Simulation summary

HSE06 predicts that AuSbS2 (P-1) has a theoretical maximum gap around the Fermi energy of 1.262 eV and a theoretical ε(lowest unoccupied) − ε(highest occupied) of 1.262 eV.

rVV10 predicts that ordered SiS0.5Se1.5 (Cm) has a theoretical maximum gap around the Fermi energy of 1.527 eV and a theoretical ε(lowest unoccupied) − ε(highest occupied) of 1.527 eV.

HSE06 predicts that a neutral native Ge interstitial (Ge_i) in Sc4GeCBi (P2_1/m) (28-atom cell, chemical potentials of the pure elements) (remark: doubtful: it includes the strain energy of another functional's geometry) has a formation enthalpy of 0.59 eV.

PBEsol predicts that the (11-20) surface of Mg2Pd3Sn2 (R3m) (4.5 Å film) has an E_surf of 1.04 J/m².

PBEsol+D3 predicts that Pb replacing In (PbIn) (next to 4 As) in Ga3In3As5Sb (Pmm2) (sublattice concentration 1/6) (remark: doubtful: it includes the strain energy of another functional's geometry) has a ΔE_sub of 1.07 eV.

SG4 predicts that Hg substituting for Al in PtPdAl (Pnma) (1 in 8) has a ΔE_sub of 2.60 eV.

HSE06 predicts that francium thallium chloride (FrTl2Cl3) (I4/mmm) has a ΔEf of -1.36 eV per atom.

PBEsol predicts that the (11-20) face of potassium iridium fluoride (KIrF6) (R-3m) (t_film = 11.4 Å) has a vacuum work function of 6.98 eV.

HSE12s gives the neutral As vacancy (VAs) (8-fold site) in Ti2SiAs3 (P-4m2) (48-atom supercell) an average DOS within approximately ±0.4 eV of the Fermi level of 0.286 states/eV per atom.

HSE06+D3(BJ) predicts that gallium sulfide (GaS) (C2/m) has a theoretical lowest direct bandgap of 2.779 eV and a hole conductivity effective mass (directional harmonic mean) of 1.042 m₀. In the lab, GaS (P63/mmc) shows a smallest direct gap of 2.92 eV (modulated reflectance at room temperature).

PBEsol gives a (100) film of CaPd2Sn (about 8 Å thick (on the ordered crystal's own axes), with Ge for the outermost Sn) a vacuum work function of 3.13 eV.

r²SCAN50 gives Pd replacing Sb (PdSb) (5-fold site) in stibnite Sb2S3 (Pnma) (sublattice concentration 1/16) a theoretical maximum gap around the Fermi energy of 3.268 eV, a theoretical ε(lowest unoccupied) − ε(highest occupied) of 3.268 eV, a total spin moment per cell of 1 μ_B and a highest spin magnetic moment among all atomic sites of 0.412 μ_B. Experiment gives undoped Sb2S3 (antimonite, Pnma) a band gap of 1.7 eV.

WC gives a (110) film of NiFe (about 9 Å thick ({100} on the underlying cubic axes)) a magnetization M of 1.67 μ_B/atom.

HSE06 gives Al replacing Mg (AlMg) in intermetallic MgYZn (P31m) (sublattice concentration 1/9) an average DOS within approximately ±0.4 eV of the Fermi level of 0.501 states/eV per atom.

rev-vdW-DF2 predicts that the (11-20) face of intermetallic Ta3W2Mo (P3m1) (t_film = 4.6 Å) has an average DOS within approximately ±0.2 eV of the Fermi level of 1.274 states/eV per atom.

r2SCAN predicts that magnesium scandium manganese sulfide (Mg2Sc3MnS8) (R-3m) has an average DOS within approximately ±0.4 eV of the Fermi level of 0.146 states/eV per atom, a DOS spin polarization near EF of 99.71 % and a highest spin magnetic moment among all atomic sites of 3.958 μ_B.

r2SCAN gives Sn substituting for Ag (site 1 of 2) in Ag3PS4 (Pmn21) (1 in 12) a length of lattice vector a of 7.977 Å, a b-axis lattice constant of 6.711 Å, a cell length c of 6.515 Å, an average distance from the dopant site to its 4 nearest neighbors of 2.751 Å and a relative change in volume per atom of 1.453 %.

PBEsol gives the (100) surface of PdAuSn6Sb2 (C2) (17.4 Å film) (remark: doubtful: the cells may differ in a second way, such as a distortion that only some of them made, so their differences needn't come from the stated change) a vacuum work function of 4.32 eV.

r2SCAN gives intermetallic Fe4Co3Pd (I4_1/amd) a mean atomic volume of 12.1 Å3/atom.

HSE12s gives the (100) face of intermetallic HfAu5 (C2/m) (t_film = 4.4 Å) an average DOS within approximately ±0.2 eV of the Fermi level of 0.379 states/eV per atom.

r2SCAN gives ZnMoF6 (C2/m) (remark: doubtful: it includes the strain energy of another functional's geometry) a ΔEf of -2.60 eV per atom.

PBEsol gives the (11-20) face of chromium gallium carbide (Cr2GaC) (R-3m) (t_film = 4.3 Å) a mean nearest-neighbor separation of 2.070 Å, a vertical distance between the film's topmost and bottommost nuclei of 2.923 Å and a minimum distance between any two atoms of 1.872 Å.

HSE06 gives the (110) face of tin platinum oxide (SnPtO4) (I4_1md) (t_film = 11.6 Å) a theoretical lowest direct bandgap of 1.831 eV.

HSE06 predicts that silver gold selenide (Ag3AuSe2) (R32) (remark: doubtful) has a theoretical bandgap of 0.60 eV. As measured, Ag3AuSe2 (I4132) has a band gap of 0.9 eV (powder, diffuse reflectance).